Calculated properties

| Compound | Space group | System | Method | Remark | Result | experimental value |
|---|---|---|---|---|---|---|
| Zr3MnO | Pm-3m | - | HSE06 | - | formation energy -1.09 eV/atom | - |
| Th3P4-type zirconium(IV) nitride | - | +1% (110) biaxial strain, out-of-plane dimension fixed | PET-OMat-S (machine-learned potential) | without LO-TO splitting | highest zone-center phonon frequency 628 cm-1 | - |
| SiSeS | P2/m | - | r²SCAN+SOC | - | computed smallest direct gap 1.135 eV | - |
| Na2TlSbSe4 | I-42m | - | r²SCAN | - | volume 30.8 Å³/atom | - |
| PdCu4Sn | F-43m | - | PET-OMat-S (machine-learned potential) | - | bulk modulus 120 GPa | - |
| Sc2CdO4 | R3m | - | PBEsol | - | elastic constant C13 101.7 GPa; elastic constant C33 239.2 GPa; elastic constant C44 20.64 GPa; Poisson's ratio (Hill average) 0.395; longitudinal speed of sound in a polycrystal 6.413 km/s; transverse speed of sound in a polycrystal 2.670 km/s | - |
| NaBVO4 | I-4 | - | r²SCAN | - | lowest optical phonon at the zone centre (negative if imaginary) 136.4 cm⁻¹ | - |
| InGaAl2N4 | C2/m | at 2.5 GPa | GW (G0W0@HSE06) | - | computed smallest direct gap 3.846 eV | - |
| Mg2LuAg | F-43m | - | optB86b-vdW | - | density of states within about 0.2 eV of the Fermi level 0.607 states/eV per atom; mean Fermi velocity 4.947 10⁵ m/s | - |
| KAl2NbO6 | C2/m | - | MACE-MPA-0 (machine-learned potential) | - | formation energy -2.69 eV/atom | - |
| SrMgMnPt2 | I-4m2 | - | HSE06 | not the ground state | bulk modulus 77 GPa | - |
| CdNbIr2 | P4/mmm | - | r²SCAN+rVV10 | - | density of states within about 0.2 eV of the Fermi level 0.625 states/eV per atom; mean Fermi velocity 5.796 10⁵ m/s | - |
| rock-salt titanium nitride | Fm-3m | - | r²SCAN | - | lattice constant a 4.233 Å; density 5.420 g/cm³; mean distance to the nearest neighbour 2.116 Å; shortest distance from N to its first shell of neighbours 2.116 Å; longest distance from N to its first shell of neighbours 2.116 Å | a = 4.24 Å, density 5.43 g/cm³ (theoretical (fully dense) value) |
| CdBe3SeTe3 | R3m | at 2 GPa | revPBE0 | - | computed smallest direct gap 3.534 eV | - |
| L12 PtPd3 | Pm-3m | -1% biaxial strain in the (001) plane | PBEsol | - | lowest optical phonon at the zone centre (negative if imaginary) 137.2 cm⁻¹ | - |
| ScAgS2 | P3m1 | - | r²SCAN | - | formation energy -1.45 eV/atom | - |
| Ti5CuAl4 | P4/mmm | - | EAM (force field) | - | bulk modulus 76 GPa | - |
| TiCuAl2 | P4/mmm | - | PBEsol | - | phonon-limited resistivity at 300 K 11.2 μΩ cm | - |
| BaLaNO | R3m | - | PBEsol | - | hole mass (harmonic mean over directions) 1.068 m_e; elastic constant C11 140.3 GPa; elastic constant C12 89.16 GPa; elastic constant C13 61.09 GPa; elastic constant C33 157.3 GPa; elastic constant C44 -4.24 GPa | - |
| ordered Ga0.25Al0.75Sb | Pmm2 | - | LDA | - | volume 28.2 Å³/atom | - |
| Mg2HgO3 | Cmcm | - | PBEsol | - | lowest optical phonon at the zone centre (negative if imaginary) 34.94 cm⁻¹ | - |
| HfPdGa | P-6m2 | - | mBEEF | - | volume 16.5 Å³/atom | HfPdGa (P-62c): volume 16.99 Å³/atom (293 K, diffraction) |
| PtPd2In3 | P4/mmm | - | HSE06 | - | volume 17.6 Å³/atom | - |
| La3CuSnSe7 | P63 | -4.5% uniaxial deformation along [11-20], cell otherwise fixed | PBEsol | without LO-TO splitting | highest zone-center phonon frequency 260 cm-1 | - |
| PdSe2Br6 | P-1 | pressurized to 1 GPa | rVV10 | - | computed band gap 0.91 eV | - |
| ZnGeN2 | R-3m | - | DD-RSH-CAM | - | computed smallest direct gap 2.872 eV | ZnGeN2 (Pna21): band gap 3.2 eV |
| AuLiIn2O4 | P-6m2 | pressurized to 4 GPa | r²SCAN+SOC | - | volume 13.7 Å³/atom | - |
| Ba2SH2 | I4/mmm | - | DD-RSH-CAM | - | computed band gap 3.89 eV | - |
| Mo2InSn3 | Fmm2 | - | HSE06 | - | volume 20.6 Å³/atom | - |
| CsSrCO3F | P-6m2 | - | GAM | - | mean electronic relative permittivity 2.503; long-wavelength refractive index (mean over directions) 1.582; birefringence (extraordinary less ordinary index) -0.107 | - |
| ordered Ga0.75Al0.25P0.5Sb0.5 | R3m | - | PBEsol | without LO-TO splitting | highest zone-center phonon frequency 426 cm-1 | - |
| MnV2 | I41/amd | - | SevenNet-0 (machine-learned potential) | - | volume 13.2 Å³/atom | - |